{"compound": "Pb3HfF10", "space_group": "Pmmm", "method": "SevenNet-0 (machine-learned potential)", "E_form [eV atom⁻¹]": -2.8}
{"compound": "wurtz-stannite Li2CdSnS4", "method": "GGA-PBEsol", "a [angstrom]": 7.941, "unit-cell edge length b [angstrom]": 6.935, "unit cell dimension c [angstrom]": 6.492, "density [g cm⁻³]": 3.467, "average nearest-neighbor distance [angstrom]": 2.413, "shortest Li–neighbor distance in the first coordination shell [angstrom]": 2.391, "measured": "a = 7.955, b = 6.968, c = 6.489 Å (single crystal, 295 K, single-crystal X-ray diffraction, on the paper's own axes)"}
{"compound": "NiPd", "space_group": "R-3m", "method": "DFT-LDA", "magnetization M [Bohr magnetons per atom]": 0.5}
{"compound": "Li2MnCoAs2", "space_group": "P-4m2", "system": "+0.8% uniaxial strain along [100]", "method": "GGA-PBE", "remark": "doubtful", "unit cell dimension c [angstrom]": 6.212, "density [g cm⁻³]": 5.083, "average nearest-neighbor distance [angstrom]": 2.490, "shortest Li–neighbor distance in the first coordination shell [angstrom]": 2.684, "maximum distance from Li to its first-shell neighbors [angstrom]": 2.835, "mean strain normal to the load axis [%]": -0.173}
{"compound": "Co3Pd2Ge2Si3", "space_group": "Cmmm", "system": "under an applied pressure of 4 GPa", "method": "rev-vdW-DF2", "DOS within ~0.2 eV of E_F [states/eV per atom]": 0.529}
{"compound": "SrTiO3", "space_group": "R3m", "method": "MACE-MPA-0 (machine-learned potential)", "volume [Å3/atom]": 12, "measured": "SrTiO3 (Pm-3m): volume = 11.85 Å³/atom (diffraction)"}
{"compound": "SnMgO2", "system": "sheet, -2% biaxial strain in its plane", "method": "GGA-PBEsol", "electron affinity χ [eV]": 3.1}
{"compound": "AuZr2", "space_group": "I4/mmm", "method": "r²SCAN", "volume [Å3/atom]": 21, "measured": "volume = 20.52 Å³/atom (diffraction)"}